1. tetragonal Fe2Co4AlSi [P4/mmm]: r²SCAN net magnetization 1.38 μB per atom [lab value: Co2FeAl0.5Si0.5 (alloy, Heusler, Fm-3m): saturation moment per atom = 1.38 μB (epitaxial film, low temperature, SQUID magnetometry)]
2. orthorhombic Sb2S3 [Pna2_1]: r2SCAN+rVV10 net magnetization 0.00 μB per atom
3. triclinic Li2Mn2O5 [P-1]: r2SCAN+U density 4.12 g/cm³
4. monoclinic CrPSe3 [C2/m]: r2SCAN+rVV10 enthalpy of formation -0.40 eV/atom
5. hexagonal LiLaI2 [P6_3/mmc]: r2SCAN+rVV10 enthalpy of formation -1.26 eV/atom
6. cubic Cs2PdHg [Fm-3m]: r²SCAN enthalpy of formation 0.01 eV/atom
7. orthorhombic PbBiSe2F [Pnma]: HSE06 calculated direct band gap 1.86 eV
8. cubic LuMnCo4 [F-43m]: r²SCAN enthalpy of formation -0.19 eV/atom
9. orthorhombic Cs2PdCl4 [Cmce]: r2SCAN+rVV10 average volume per atom 31.4 A^3/atom [lab value: Cs2PdCl4 (P4/mmm): volume = 36.76 Å³/atom (diffraction)]
10. hexagonal KVF3 [P6_3/mmc]: PBE density 3.08 g/cm³, energy relative to the most stable decomposition products 126 meV atom⁻¹, cohesive energy 4.53 eV/atom
11. orthorhombic CrGeO4 [Pmn2_1]: r2SCAN+U average volume per atom 9.4 A^3/atom
12. monoclinic NaAuTaTe3 [P2_1/m]: r²SCAN calculated band-gap energy 0.00 eV
13. tetragonal ZnTiN2 [I-42d]: HSE06 calculated band-gap energy 2.74 eV
14. K2Cr2O5 [C2/m]: r2SCAN+U density 3.33 g/cm³, energy relative to the most stable decomposition products 122 meV atom⁻¹
15. KGeCl3 [P212121]: r2SCAN+rVV10 calculated band-gap energy 4.15 eV
16. orthorhombic LuAsTe [Pnma]: r²SCAN bulk modulus B_0 72 GPa
17. Ba3CaTa2O9 [P-3m1]: r²SCAN net magnetization 0.00 μB per atom
18. spinel LiV2O4: r2SCAN+U average volume per atom 10.0 A^3/atom [lab value: volume = 10.00 Å³/atom (295 K, diffraction)]
19. orthorhombic EuPd [Cmcm]: r²SCAN net magnetization 3.48 μB per atom
20. orthorhombic Ca2PbS3 [Immm]: r²SCAN net magnetization 0.00 μB per atom
21. Ba2CoRuO6 [P63mc]: r²SCAN site magnetic moment (max.) 1.44 μ_B, magnetisation μ_0M 0.00 T, min(E_non-FM) − E_FM -7 meV per magnetic atom
22. L21 Ni2MnGa: r²SCAN average volume per atom 12.0 A^3/atom
23. tetragonal WO3 [I4/mcm]: r²SCAN net magnetization 0.00 μB per atom
24. monoclinic Li5SeS2 [C2/m]: r²SCAN density 2.13 g/cm³, cohesive energy 3.37 eV/atom
25. rhombohedral Li3TlCl6 [R3]: r2SCANh net magnetization 0.00 μB per atom
26. tetragonal Ba2VWO6 [P4/mmm]: r2SCAN+U calculated band-gap energy 0.32 eV
27. cubic HfOs [Pm-3m]: r²SCAN density 17.93 g/cm³, energy relative to the most stable decomposition products -236 meV atom⁻¹, cohesive energy 8.01 eV/atom, density of states at the Fermi energy 0.13 per eV per atom
28. tetragonal Mg3SiS4Br2 [I4_1/amd]: r²SCAN enthalpy of formation -1.03 eV/atom
29. hexagonal Co3Si [P6_3/mmc], double counting: fixed, kelvin: 600: PBEsol+DMFT at 600 K with a fixed double counting magnetic-ion character at the poorer band edge in DMFT, set to 0 if gapless or if a wide band determines the gap 0.0 %
30. tetragonal TaNi6In [P4/mmm]: r²SCAN net magnetization 0.00 μB per atom
31. Na2PdGeO4 [P4/nmm], no spin: r²SCAN shear modulus G 39 GPa, modulus of elasticity 102 GPa
32. rhombohedral Ba2AcBiO6 [R-3]: r²SCAN average volume per atom 17.7 A^3/atom